Computed values

v2-sregTM gives the (001) surface of W2GeSi3 (No. 11) (7.9 Å film) a calculated band gap of 0.00 eV.

r²SCAN+D4 gives a sheet of GaAlSe3 (No. 12) (2 layers) a calculated band gap of 1.94 eV.

HSE gives the (101) surface of Ba5CaMg4 (P4/mmm) (12.7 Å film) a calculated band gap of 0.00 eV.

HSE gives GaAlO3 (No. 161) a calculated band gap of 5.89 eV. In the lab, GaAlO3 (alloy, R-3c) shows a band gap of 6.45 eV (film, XPS energy-loss onset).

vdW-DF3-opt2 gives ZrSSe (No. 10) a calculated band gap of 0.40 eV. Experimentally, ZrSSe (P-3m1) has a band gap of 1.46 eV (single crystal, n-type, approximate).

HSE gives the (100) surface of SrCu2As2 (P4/nmm) (6.4 Å film) a calculated band gap of 0.00 eV. When bulk SrCu2As2 (I4/mmm) is measured, the band gap is 0 eV (a metal, no gap).

r²SCAN gives SmMnSi (No. 129) (remark: doubtful: it relaxed to a cell whose proportions differ from the given one's by over 8%) a calculated band gap of 0.00 eV.

GGA-PBEsol predicts that AgTeSe4 (No. 13) has a calculated band gap of 0.00 eV.

HSE12 gives the (101) surface of Co2Pt3Cu (No. 123) (10.4 Å film) a calculated band gap of 0.00 eV.

HSE predicts that Pt2TeSCl4 (No. 1) has a calculated band gap of 2.35 eV.

HSE predicts that the (001) surface of Zr2Pd2Au (No. 63) (4.9 Å film) has a calculated band gap of 0.00 eV.

TM gives the (110) surface of ZrRuSb (F-43m) (15.5 Å film) a calculated band gap of 0.00 eV.

WC predicts that the (11-20) surface of Sn3SeTe2 (No. 164) (4.4 Å film) has a calculated band gap of 1.02 eV.

HSE12 gives IrSb2 (P21/c) a calculated band gap of 0.88 eV. Experimentally, it has a band gap of 0.98 eV (polycrystal, from high-temperature transport measurements).

r²SCAN gives the (010) surface of Cs2WO2F4 (No. 12) (9.2 Å film) a calculated band gap of 2.58 eV.

revPBE0 gives Mg2Zn5Hg3S6Se4 (No. 5) a calculated band gap of 2.76 eV.

HSE predicts that a sheet of PbSnS2 (No. 14) (2 layers) has a calculated band gap of 1.83 eV. As measured, bulk PbSnS2 (Pnma) has an optical gap of 1.05 eV.

HSE predicts that a (001) film of Ir6NiGa5 (about 13 Å thick ({110} on the underlying cubic axes), with Cd for the outermost Ga) has a calculated band gap of 0.00 eV.

r²SCAN+D3(BJ) gives TiVSnS6 (No. 146) a calculated band gap of 0.00 eV.

HSE predicts that the (100) surface of Pd4Si (No. 125) (11.0 Å film) has a calculated band gap of 0.00 eV.

HSEsol gives a (001) film of CrIr2 (about 8 Å thick ({0001} on the underlying hexagonal axes)) a calculated band gap of 0.00 eV.

vdW-DF2 predicts that the (001) surface of chromium tetraphosphide (No. 15) (5.3 Å film) has a calculated band gap of 0.00 eV.

WC gives TaSi2C3 (No. 36) a calculated band gap of 0.00 eV.

HSE predicts that the (001) surface of Ti5Nb2 (No. 15) (10.7 Å film) has a calculated band gap of 0.00 eV.

r²SCAN gives a (010) film of La3Pd3Ge (about 9 Å thick (on the ordered crystal's own axes), with Sc for the outermost La) a calculated band gap of 0.00 eV.

HSE predicts that MgZn4O5 (No. 71) has a calculated band gap of 3.13 eV. When Zn0.8Mg0.2O (alloy, wurtzite, P63mc) is measured, the optical gap is 3.75 eV (film, 300 K, nominal composition, Mg fraction 0.1725 by EDX, Tauc plot of absorption).

LDA gives W4Te3S5 (No. 8) a calculated band gap of 0.74 eV.

r²SCAN predicts that Ag3CuAl2 (No. 99) has a calculated band gap of 0.00 eV.

HSE12s predicts that Au3SnBi3 (No. 148) has a calculated band gap of 0.00 eV.

HSE gives ScInTe2 (No. 166) a calculated band gap of 0.00 eV.

r²SCAN+rVV10 gives Be3HgS4 (No. 215) a calculated band gap of 2.73 eV.

r²SCAN gives the (100) surface of Mn2FeCo (No. 139) (5.2 Å film) a calculated band gap of 0.00 eV.